Computed values

When bulk EuAuAs (P63/mmc) is measured, the band gap is 0 eV (metallic, no gap).
Task: estimate the HISS result for a (11-20)-oriented EuAuAs surface (P63/mmc, #194) (t_film = 4.4 Å) (remark: doubtful).
Answer: computed band gap 1.05 eV

Q: What does SCAN+rVV10 give for the (100) surface of Al2BAs3 (I-4m2) (7.5 Å film)?
A: The computed smallest direct gap is 1.047 eV.

Q: What does DFT (r2SCAN) give for calcium hexafluorotitanate (CaTiF6) (C2/m, #12)?
A: The formation energy is -3.92 eV/atom.

Q: What does SevenNet-0+D3(BJ) (machine-learned potential) give for BeZn3Te4 (I-42m, #121)?
A: The volume is 26.5 Å³/atom.

Q: What does HLE17 give for the (110) surface of YRhPdZn (F-43m) (4.5 Å film)?
A: The density of states within about 0.2 eV of the Fermi level is 0.482 states/eV per atom.

Task: estimate the DFT-PBEsol result for BaAu3Si (R3, #146).
Answer: density of states within about 0.4 eV of the Fermi level 0.343 states/eV per atom

Q: What does DFT-PBEsol give for a Hf-for-Zr substitution (HfZr) in Zr4FeCo (I422, #97) (on 1 of 16 sublattice sites)?
A: The substitution energy is -0.05 eV.

Q: What does hybrid DFT (HSE06) give for a neutral Br-on-Cl antisite (BrCl) in SnClBr (Pnma, #62) (24-atom supercell)?
A: The computed widest gap near the Fermi level is 3.312 eV and the computed gap between filled and empty levels is 3.312 eV.

Q: What does HSEsol give for Ag5F4Br (I4/m, #87)?
A: The computed band gap is 1.37 eV.

Task: estimate the r2SCAN+rVV10 result for the neutral Li interstitial (Li_i) in MgMnO2 (C2/m, #12) (32-atom supercell) (remark: doubtful: the moment doesn't fit the electron count, so bands are partly filled on this k-mesh).
Answer: net spin moment of the cell 0.805 μB and largest spin moment on one atom 4.340 μB

Task: estimate the r2SCAN+D3(BJ) result for a (010)-oriented Cs2CaCd2S4 surface (C2/m, #12) (t_film = 8.4 Å).
Answer: electron affinity 2.33 eV

Q: What does hybrid DFT (HSE06) give for an In-for-Ge substitution (InGe) (site 2 of 5) in SnGe5Se3Te3 (Cm, #8) (doped with 10% indium)?
A: The computed widest gap near the Fermi level is 0.320 eV and the computed gap between filled and empty levels is 0.000 eV.

Q: What does DFT (r2SCAN) give for the neutral Ni vacancy (VNi) in NiAu7 (Fm-3m, #225) (32-atom supercell, Ni-rich conditions)?
A: The formation energy is -0.03 eV.

Task: estimate the DFT (r2SCAN) result for a Ge-for-In substitution (GeIn) (6-fold site) in In3S4 (I41/amd, #141) (on 1 of 12 sublattice sites).
Answer: density of states within about 0.4 eV of the Fermi level 0.270 states/eV per atom

Q: What does DFT-PBEsol give for Mg5MnS6 (C2/m, #12)?
A: The shear modulus (Hill average) is 52.77 GPa, the Young's modulus (Hill average) is 129.8 GPa, the largest spin moment on one atom is 4.329 μB and the Poisson's ratio (Hill average) is 0.230.

Q: What does rVV10 give for TaPt2S2Se4 (P3m1, #156)?
A: The density of states within about 0.4 eV of the Fermi level is 0.307 states/eV per atom.

Q: What does hybrid DFT (HSE06) give for a (10-10)-oriented Zr2NiZn3 surface (P63/mmc, #194) (t_film = 4.4 Å) (remark: doubtful: it includes the strain energy of another functional's geometry)?
A: The surface energy is 1.57 J/m2.

Task: estimate the DFT-PBEsol result for SrTcO3 (C2/m).
Answer: hole mass (harmonic mean over directions) 2.032 m_e, shear modulus (Hill average) 40.47 GPa, Young's modulus (Hill average) 106.3 GPa, Poisson's ratio (Hill average) 0.313 and longitudinal speed of sound in a polycrystal 5.321 km/s

Task: estimate the LAK result for the (100) surface of AlBN2 (P-4m2) (7.0 Å film).
Answer: electron affinity 3.08 eV

Task: estimate the r2SCAN+rVV10 result for the neutral Ba vacancy (VBa) in Ba2ScPbO6 (Fm-3m, #225) (30 atoms per supercell, pure elements as reference).
Answer: formation energy 10.73 eV

Q: What does hybrid DFT (HSE06) give for a (100) surface slab of Fe7Ni3 (t_film ≈ 13 Å, surface ∥ parent {110}_cubic, outermost Fe → Ru)?
A: The computed band gap is 0.00 eV.

Task: estimate the HISS result for Cd substituting for Mg (site 1 of 2) in Mg3Pt12Ge (P4/mmm) (1 in 6).
Answer: density of states within about 0.4 eV of the Fermi level 0.530 states/eV per atom

Task: estimate the r2SCAN+rVV10 result for a neutral W-on-Te antisite (WTe) in ordered WSe1.5Te0.5 (P-6m2, #187) (48 atoms per supercell, pure elements as reference).
Answer: formation energy 4.61 eV

Task: estimate the hybrid DFT (HSE06) result for CsCo3O6 (C2/m, #12).
Answer: magnetic moment 0.20 μB/atom